zinc-blende HgSe by vdW-DF3-opt1 -> average volume per atom 29.4 A^3/atom [expt.: volume = 27.98 Å³/atom (diffraction)]
TiCoNi4Al8 in P2/m by MACE-MPA-0 (machine-learned potential) -> average volume per atom 13.9 A^3/atom